DFT results

Cs2Sc2Bi2S (I4/mmm) by PET-MAD-S 1.6 (machine-learned potential) (remark: without LO-TO splitting) => highest phonon wavenumber at q = 0 (without LO–TO splitting) 347 cm⁻¹
rhombohedral PtAl (No. 166) by GGA-PBEsol => mean density of states in a window of roughly ±0.2 eV centred on EF 0.267 states/eV per atom, average electron speed at the Fermi level 9.868 10⁵ m/s, GH 62.20 GPa, E_VRH 168.4 GPa, elastic tensor component C11 241.4 GPa, elastic tensor component C12 159.6 GPa
tetragonal Nb5Se4 (No. 87), +1% equibiaxial strain in (110) by MACE-MPA-0 (machine-learned potential) => E(ε) − E(0) 2.296 meV atom⁻¹, mean biaxial stress (tension positive) 1.903 GPa
cubic Ba2WAlO6 (No. 225) by optPBE-vdW => Poisson's ratio (Voigt–Reuss–Hill average) 0.264, polycrystalline longitudinal sound velocity 6.199 km/s, polycrystalline transverse sound velocity 3.508 km/s, θD^el 496.5 K
rhombohedral cadmium metasilicate (No. 167), at the lattice parameters of ZnSiO3 by HSE => theoretical bandgap energy 4.90 eV; vs experimental value: unstrained CdSiO3 (P21/c): band gap = 5.1 eV (powder, 10 K, synchrotron UV-VUV luminescence excitation edge)
La4CoBiSb (Amm2), +3% uniaxial strain along [100] by r²SCAN => average volume per atom 30.9 A^3/atom
monoclinic Cs3Tl2GaO6 (No. 12) by HSE (remark: doubtful) => hole effective mass mh* harmonically averaged over directions 1.467 m_0
orthorhombic Hg3ZnSe3Te (No. 25) by mTASK (remark: doubtful: the gap is so narrow that the bands may be inverted) => hole effective mass mh* harmonically averaged over directions 0.063 m_0